First-principles data

ordered Hf0.5Zr0.5GeO4 (I-4, no. 82) by SevenNet-0 (machine-learned potential) -> K0 208 GPa
InO4ScZn (R3m, no. 160) by MACE-MPA-0 (machine-learned potential) -> K0 135 GPa
B3Ga2N2P3 (Cm, no. 8) by MACE-MPA-0 (machine-learned potential) -> K0 73 GPa
HfSe6SnZr (P312, no. 149) by PET-OMat-S+D3(BJ) (machine-learned potential) -> K0 38 GPa
ordered Zn0.75Hg0.25S0.5Te0.5 (P3m1, no. 156) by Stillinger-Weber (force field) -> K0 80 GPa
MnO4V (P2_1/c, no. 14) by MACE-MPA-0 (machine-learned potential) -> K0 140 GPa
ordered W0.75Mo0.25N (Pmn2_1, no. 31) by PET-OMat-S (machine-learned potential) -> K0 357 GPa
zincblende carborundum by DFT-LDA -> K0 228 GPa; vs measured: bulk modulus 224 GPa (β (cubic))
AsPSnZn (Cc, no. 9) by GGA-PBEsol -> K0 67 GPa
ordered Hf0.5Zr0.5N (P-6m2, no. 187) by PET-OMAD-S (machine-learned potential) -> K0 235 GPa
Cd3Pb3S2SeTe3 (Cm, no. 8) by SevenNet-0 (machine-learned potential) -> K0 44 GPa
ordered Sn0.125Ge0.125Si0.75O2 (C2, no. 5) by rigid-ion Morse (force field) -> K0 8 GPa
BiSSbSeTe (P2/m, no. 10) by PET-MAD-S 1.6+D3(BJ) (machine-learned potential) -> K0 34 GPa
ordered Sc0.75Al0.25N (C2/m, no. 12) by GGA-PBE -> K0 205 GPa
InGaPAs (I212121) by r²SCAN -> K0 71 GPa
HfTa2NbC4 (Cmmm) by MACE-MPA-0 (machine-learned potential) -> K0 343 GPa
Ge2Si4Ta3 (C222, no. 21) by GGA-PBE -> K0 173 GPa
CoTi (Pm-3m) by EAM (force field) -> K0 129 GPa; vs measured: bulk modulus 154 GPa
cubic strontium tin oxide by PET-OMAD-S+D3(BJ) (machine-learned potential) -> K0 159 GPa
CdZnPbO4 (Pmma) by GGA-PBE -> K0 115 GPa
NTiZr (Cmmm, no. 65) by PET-OMAD-S (machine-learned potential) -> K0 183 GPa
SnGeSi4 (Imm2) by PET-MAD-S 1.6 (machine-learned potential) -> K0 75 GPa
ZnSiN2 (R3m) by PET-MAD-S 1.6 (machine-learned potential) -> K0 186 GPa
ordered Al0.125In0.125Ga0.75Sb (F-43m, no. 216) by PET-OMAD-S+D3(BJ) (machine-learned potential) -> K0 53 GPa
ordered PbSe0.5S0.5 (P4/mmm, no. 123) by GGA-PBEsol -> K0 57 GPa
InGaSe2 (R3m) by PBE+D3(BJ) -> K0 29 GPa
C2MoSi (P6_3mc, no. 186) by PET-OMAD-S (machine-learned potential) -> K0 211 GPa
Mg2AgAu (Fm-3m) by GGA-PBEsol -> K0 84 GPa
zincblende mercuric telluride by PBEsol+D3(BJ)-ATM -> K0 47 GPa; vs measured: bulk modulus 43 GPa (zincblende)
cadmium(II) selenide (P4/nmm, no. 129) by PBE+D3(BJ) -> K0 33 GPa; vs measured: CdSe (wurtzite, P63mc): bulk modulus 53 GPa
NbW4 (I4/mmm, no. 139) by GGA-PBEsol -> K0 296 GPa
GeSiW (I4mm, no. 107) by GGA-PBE -> K0 196 GPa